[HSE06@PBE] Ge1 O4 Si1(100) in P-42_1m, 8.6 Å thick: computed band gap = 4.87 eV
[HSE06@PBE] Ge2 N2 O1(010) in Cmc2_1, 5.8 Å thick: computed band gap = 2.86 eV
[r²SCAN] Y4Pt4SnGe3 in P-43m: computed band gap = 0.00 eV
[r²SCAN] SnGePI, sheet: computed band gap = 1.20 eV
[PBE] Hf1 K2 S6 Sb2(10-10) in P-3, 17.6 Å thick: computed band gap = 1.63 eV
[rev-vdW-DF2] Ge4S2TeSe in Cm: computed band gap = 0.82 eV
[LDA] Co1 Fe2 Ni1(110) in P4/mmm, 3.4 Å thick: computed band gap = 0.00 eV
[HSEsol] NaZnP in P4/nmm, (100) surface, 10.0 Å film: computed band gap = 1.29 eV
[PBE0@PBE] Be1 S2 Se1 Zn2 in Imm2: computed band gap = 4.43 eV
[LAK] Ge2SSe in P21/m: computed band gap = 1.40 eV; vs experiment: Ge2SSe (alloy, Pnma): band gap 1.28 eV (optical absorption)
[PBE] Al1 Ga1 O4 Zn1 in R3m: computed band gap = 2.06 eV
[HSE06] hafnium zirconate, thin film exposing the (001) face, ~7 Å slab cut parallel to the {100} planes of the tetragonal parent structure: computed band gap = 5.20 eV
[HSE06] Al2O3 in Pbcn, (100) surface, 3.5 Å film: computed band gap = 4.62 eV; vs experiment: bulk Al2O3 (α, R-3c): band gap 8.8 eV (300 K)
[PBEsol] diamond cubic Si in Fd-3m: computed band gap = 0.47 eV; vs experiment: band gap 1.12 eV (diamond cubic, 300 K, absorptance spectroscopy with Tauc analysis)
[RPBE] Al1 As1 Ga2 P2(11-20) in P3m1, 7.8 Å thick: computed band gap = 1.25 eV
[PBE0@PBE] Ge3 S1 Se1 Te1 in P3m1: computed band gap = 1.06 eV